r²SCAN predicts that α-PbO2-type GeO2 (Pbcn) has a volume of 9 Å³ per atom. Experimentally, GeO2 (P42/mnm) has a volume of 9.26 Å³/atom (diffraction).